Computed values

crystal	space group	system	observed	functional	remark	result
Zr3SeS5	R3	+1% biaxial strain in the (0001) plane	-	r²SCAN+D3(BJ)	-	average volume per atom 23.6 A^3/atom
Ti4C3	R3m	-	-	GGA-PBEsol	doubtful	e-ph resistivity at 300 K (I ∥ ab) 66.11 μΩ·cm; ρc (phonon-limited, 300 K) 477.3 μΩ·cm; electron-phonon coupling parameter 1.212; electronic mean free path ℓ at 300 K 7.152 nm
K2Sn2PSb	P3m1	-	-	GGA-PBEsol	-	incompressibility 26 GPa
BaPt	P63/mmc	-	-	SG4	without LO-TO splitting	highest-frequency Γ mode without LO–TO splitting 158 1/cm
Mg3PtAu2	P4/mmm	-	-	r²SCAN	-	average volume per atom 16.8 A^3/atom
LaSc3S4	Pm-3m	+1.5% biaxial strain in the (001) plane, other dimensions held	-	HSE	without LO-TO splitting	highest-frequency Γ mode without LO–TO splitting 385 1/cm
TaNbCo6Al4	I4/mmm	-	-	TM	-	E_form -0.45 eV/atom
MoSeTe	P-3m1	-	-	r²SCAN+rVV10	-	lowest optical phonon frequency at Γ (imaginary shown as negative) 20.61 1/cm
KLuIn2Br6	R3	-	-	PET-OMat-S (machine-learned potential)	-	elastic stiffness c44 4.98 GPa; polycrystalline Poisson's ratio ν (Hill average) 0.374; polycrystalline longitudinal sound velocity 2.018 km/s; transverse wave speed cT in a polycrystalline solid 0.906 km/s; Debye temperature from elastic constants 89.64 K
PdAlTe4	P-1	-	-	HSE	doubtful: this method may have relaxed the cell to another structure than the given one	average volume per atom 25.9 A^3/atom
CrMn2Ga	Fm-3m	(001)-plane biaxial strain: +1.2%	-	SOGGA	doubtful	average volume per atom 11.4 A^3/atom
ScInAl2O6	P-3m1	-	-	GGA-PBEsol	-	elastic stiffness c13 143.0 GPa; elastic stiffness c33 312.5 GPa; elastic stiffness c44 124.3 GPa; polycrystalline Poisson's ratio ν (Hill average) 0.292; polycrystalline longitudinal sound velocity 8.251 km/s; transverse wave speed cT in a polycrystalline solid 4.472 km/s
CuGaCl4	I-4	(001)-plane biaxial strain: -2%	-	r²SCAN	-	out-of-plane strain normal to (001) 1.804 %
Lu2GaAl2N5	I-4m2	-	-	PET-OMAD-S+D3(BJ) (machine-learned potential)	without LO-TO splitting	highest-frequency Γ mode without LO–TO splitting 714 1/cm
Pt	-	(111)-plane biaxial strain: +0.75%	-	r²SCAN	-	ρλ figure of merit for basal-plane transport 3.809 10⁻¹⁶ Ω m²; ρ0 × λ (∥ c) 3.366 10⁻¹⁶ Ω m²; E_strain 1.312 meV atom⁻¹; average in-plane stress (σxx + σyy)/2 (tensile > 0) 1.980 GPa
LaNiGa	P-6m2	-	-	HSEsol	-	theoretical bandgap energy 0.00 eV
K2SCl6	Fm-3m	-	-	HLE17	-	theoretical bandgap energy 2.48 eV
4H-ZnS	P63mc	+1.2% uniaxial strain along [11-20]	unstrained ZnS (4H, P63mc): band gap = 3.85 eV	HSE	-	theoretical min. direct gap 3.386 eV
AuCd5	P-62m	-	-	HSE	-	lowest optical phonon frequency at Γ (imaginary shown as negative) 52.83 1/cm
YScIn2N4	I-4m2	+4.5% equibiaxial strain in (001), other strain components zero	-	SevenNet-l3i5 (machine-learned potential)	-	E_strain 50.50 meV atom⁻¹; average in-plane stress (σxx + σyy)/2 (tensile > 0) 11.99 GPa
RbAuS2O8	P-1	-	-	GGA-PBEsol	-	static dielectric constant κ 6.9
MgO2	Pa-3	-1% biaxial strain in the (001) plane	MgO2 (Pa-3): optical gap = 4.41 eV (nanostructure, UV-Vis absorption)	M11	-	theoretical min. direct gap 12.38 eV
Ti3FeIrGa3	P-6	-	-	vdW-DF2	doubtful: it includes the strain energy of another functional's geometry	E_form -0.34 eV/atom
Ta2NbAsN2	Amm2	-	-	HSE	-	average volume per atom 12.7 A^3/atom